First-principles data

| crystal | symmetry | system | functional | cell volume per atom [A^3/atom] | lab value |
|---|---|---|---|---|---|
| ScRuIn5 | P4/mmm, tetragonal | - | DFT-HSE06 | 21.8 | - |
| Cd3S2Te | Cm, monoclinic | +3% biaxial strain in the (001) plane | Stillinger-Weber (force field) | 28.8 | - |
| Mg5Sc3 | I4/mmm, tetragonal | - | MACE-MPA-0 (machine-learned potential) | 22.9 | - |
| LaLi3Al2 | P6/mmm, hexagonal | +0.5% uniaxial strain along [11-20] | MACE-MPA-0 (machine-learned potential) | 20.7 | - |
| CsCuAs | C2/m | -0.5% biaxial strain in the (100) plane | HSE12s | 31.9 | - |
| Mg3Pb4S7 | R-3m, rhombohedral | at 3 GPa | DFT-PBEsol | 21.1 | - |
| TaTi3P2 | I4mm, tetragonal | - | PET-OMat-S (machine-learned potential) | 14.8 | - |
| InGaAl3Sb5 | R3m, rhombohedral | R3m order with 7% unlike pairs | DFT-r2SCAN | 30.5 | - |
| Sc3InAl2N6 | Amm2, orthorhombic | - | DFT-r2SCAN | 10.7 | - |
| Ti2TaNbCo4Al4 | Cm, monoclinic | - | DFT-PBEsol | 13.6 | - |
| brownmillerite Sr2In2O5 | Ima2, orthorhombic | - | DFT-r2SCAN | 15.7 | volume = 15.46 Å³/atom (diffraction) |
| BaCaAu2As2 | P-3m1, trigonal | - | PET-OMat-S (machine-learned potential) | 25.5 | - |
| Ru7Pb3 | C2/m, monoclinic | - | DFT-r2SCAN | 16.4 | - |
| Nb3IrNi3Si5 | R3m, rhombohedral | - | DFT-PBEsol | 15.0 | - |
| Zn2SnPbAs4 | Ama2, orthorhombic | - | SevenNet-0 (machine-learned potential) | 27.3 | - |
| Re5In | Cmmm, orthorhombic | - | DFT-r2SCAN | 15.5 | - |